Computed values

We ran r²SCAN+U on cubic CoAl2O4 (cobalt aluminum oxide) (Fd-3m, no. 227) and found that its maximum local magnetic moment is 2.50 μ_B, its magnetization is 0.00 T and its energetic preference for ferromagnetism over the lowest-lying alternative ordering is -11 meV per magnetic atom. Experimentally, CoAl2O4 (Fd-3m) has an ordered moment of 1.9 μB (spinel, for Co, collinear, along [001]).

We ran r²SCAN+U on Ti2TaO6 (C2/m) and found that its maximum local magnetic moment is 0.34 μ_B, its magnetization is 0.00 T and its energetic preference for ferromagnetism over the lowest-lying alternative ordering is -2 meV per magnetic atom.

We ran DFT-r2SCAN on orthorhombic Mn3Fe intermetallic (Immm, no. 71) (remark: the magnetic order is undecided) and found that its maximum local magnetic moment is 3.30 μ_B, its magnetization is 0.00 T and its magnitude of the spin polarization at the Fermi level is 0.00 %.

We ran r²SCAN+rVV10 on TbCrSe3 (Pnma) (remark: 4f moments left out) and found that its maximum local magnetic moment is 2.85 μ_B, its magnetization is 0.00 T and its energetic preference for ferromagnetism over the lowest-lying alternative ordering is -26 meV per magnetic atom.

When orthorhombic Fe3Zn intermetallic (Cmmm, no. 65) is calculated with DFT-r2SCAN (remark: the magnetic order is undecided), the maximum local magnetic moment is 2.82 μ_B, the magnetization is 0.00 T, the magnitude of the spin polarization at the Fermi level is 0.00 % and the energetic preference for ferromagnetism over the lowest-lying alternative ordering is -2 meV per magnetic atom.

We ran DFT-r2SCAN on orthorhombic V3N2 (vanadium nitride) (Pmn2_1, no. 31) and found that its maximum local magnetic moment is 0.55 μ_B, its magnetization is 0.00 T and its magnitude of the spin polarization at the Fermi level is 0.00 %.

When cubic SrCu3Hf4O12 (strontium copper hafnium oxide) (Im-3, no. 204) is calculated with r²SCAN+U, the maximum local magnetic moment is 0.70 μ_B, the magnetization is 0.00 T and the energetic preference for ferromagnetism over the lowest-lying alternative ordering is -2 meV per magnetic atom.

We ran r²SCANh on K3FeO3 (C2/m) and found that its maximum local magnetic moment is 3.63 μ_B, its magnetization is 0.00 T and its energetic preference for ferromagnetism over the lowest-lying alternative ordering is -59 meV per magnetic atom.

When tetragonal Fe3B (I-4, no. 82) is calculated with DFT-r2SCAN, the maximum local magnetic moment is 2.65 μ_B, the magnetization is 2.15 T, the magnitude of the spin polarization at the Fermi level is 33 % and the energetic preference for ferromagnetism over the lowest-lying alternative ordering is 127 meV per magnetic atom. Measurements on Fe3B (I-4) find a saturation magnetisation of 1.62 T (tetragonal, 298 K).

We ran DFT-r2SCAN on tetragonal SrGdNiO4 (strontium gadolinium nickel oxide) (I4mm, no. 107) (remark: the magnetic order is undecided) and found that its maximum local magnetic moment is 6.87 μ_B, its magnetization is 0.00 T, its magnitude of the spin polarization at the Fermi level is 0.00 % and its energetic preference for ferromagnetism over the lowest-lying alternative ordering is -1 meV per magnetic atom.

We ran DFT-r2SCAN on tetragonal Co3Ga2 intermetallic (P4/mmm, no. 123) (remark: the magnetic order is undecided) and found that its maximum local magnetic moment is 2.19 μ_B, its magnetization is 0.49 T, its magnitude of the spin polarization at the Fermi level is 30 % and its energetic preference for ferromagnetism over the lowest-lying alternative ordering is 73 meV per magnetic atom.

When 4H-BaRuO3 (P6_3/mmc, no. 194) is calculated with DFT-r2SCAN, the maximum local magnetic moment is 0.94 μ_B, the magnetization is 0.00 T, the magnitude of the spin polarization at the Fermi level is 0.00 % and the energetic preference for ferromagnetism over the lowest-lying alternative ordering is -9 meV per magnetic atom. When BaRuO3 (3C cubic perovskite, Pm-3m) is measured, the saturation moment per atom is 0.16 μB.

When L21 Co2TaAl is calculated with DFT-r2SCAN, the maximum local magnetic moment is 1.18 μ_B, the magnetization is 0.45 T, the magnitude of the spin polarization at the Fermi level is 100 % and the energetic preference for ferromagnetism over the lowest-lying alternative ordering is 131 meV per magnetic atom. Experiment gives it an ordered moment of 0.75 μB (for Co) and a saturation moment per atom of 0.375 μB.

We ran DFT-r2SCAN on C36 ZrFe2 (P63/mmc) and found that its maximum local magnetic moment is 2.60 μ_B, its magnetization is 0.94 T, its magnitude of the spin polarization at the Fermi level is 10 % and its energetic preference for ferromagnetism over the lowest-lying alternative ordering is 67 meV per magnetic atom. In experiments on ZrFe2 (cubic Laves, Fd-3m), the saturation moment per atom is 1.04 μB (polycrystal, 4.2 K, saturation magnetization). In experiments on ZrFe2 (Fd-3m), the ordered moment is 2.11 μB (single crystal, for Fe, 4.2 K, polarized and unpolarized neutron diffraction).

When In2Ir2O7 (Fd-3m) is calculated with DFT-r2SCAN, the maximum local magnetic moment is 0.47 μ_B, the magnetization is 0.19 T, the magnitude of the spin polarization at the Fermi level is 100 % and the energetic preference for ferromagnetism over the lowest-lying alternative ordering is 21 meV per magnetic atom.

We ran DFT-HSE06 on orthorhombic LiMo2O4 (lithium molybdenum oxide) (Imm2, no. 44) and found that its maximum local magnetic moment is 0.69 μ_B, its magnetization is 0.16 T and its energetic preference for ferromagnetism over the lowest-lying alternative ordering is 2 meV per magnetic atom.

We ran DFT-r2SCAN on tetragonal FePt2Be intermetallic (P4/mmm, no. 123) and found that its maximum local magnetic moment is 3.33 μ_B, its magnetization is 0.83 T, its magnitude of the spin polarization at the Fermi level is 32 % and its energetic preference for ferromagnetism over the lowest-lying alternative ordering is 20 meV per magnetic atom.

When orthorhombic LiZrVO4 (lithium zirconium vanadium oxide) (Imma, no. 74) is calculated with r²SCAN+U+rVV10, the maximum local magnetic moment is 1.52 μ_B, the magnetization is 0.00 T and the energetic preference for ferromagnetism over the lowest-lying alternative ordering is -5 meV per magnetic atom.

We ran DFT-r2SCAN on tetragonal Sc4Co4Ge7 (scandium cobalt germanide) (I4/mmm, no. 139) and found that its maximum local magnetic moment is 0.77 μ_B, its magnetization is 0.00 T, its magnitude of the spin polarization at the Fermi level is 0.00 % and its energetic preference for ferromagnetism over the lowest-lying alternative ordering is -10 meV per magnetic atom.

We ran DFT-HSE06 on rhombohedral La3Mn2Sb3O14 (R-3m, no. 166) and found that its maximum local magnetic moment is 4.29 μ_B, its magnetization is 0.00 T and its energetic preference for ferromagnetism over the lowest-lying alternative ordering is -1 meV per magnetic atom.

When orthorhombic Mn2B3 (manganese boride) (Cmcm, no. 63) is calculated with DFT-r2SCAN (remark: the magnetic order is undecided), the maximum local magnetic moment is 2.79 μ_B, the magnetization is 0.00 T, the magnitude of the spin polarization at the Fermi level is 0.00 % and the energetic preference for ferromagnetism over the lowest-lying alternative ordering is -4 meV per magnetic atom.

We ran r²SCAN+U on triclinic Ni6O7 (nickel oxide) (P-1, no. 2) and found that its maximum local magnetic moment is 1.66 μ_B, its magnetization is 0.00 T and its energetic preference for ferromagnetism over the lowest-lying alternative ordering is -53 meV per magnetic atom.

When triclinic Cu2Mg(PO4)2 (P-1, no. 2) is calculated with r²SCAN+U, the maximum local magnetic moment is 0.74 μ_B, the magnetization is 0.00 T and the energetic preference for ferromagnetism over the lowest-lying alternative ordering is -10 meV per magnetic atom.

When orthorhombic MnFe2B4 (manganese iron boride) (Immm, no. 71) is calculated with DFT-PBEsol (remark: the magnetic order is undecided), the maximum local magnetic moment is 1.30 μ_B, the magnetization is 0.12 T, the magnitude of the spin polarization at the Fermi level is 57 % and the energetic preference for ferromagnetism over the lowest-lying alternative ordering is -25 meV per magnetic atom.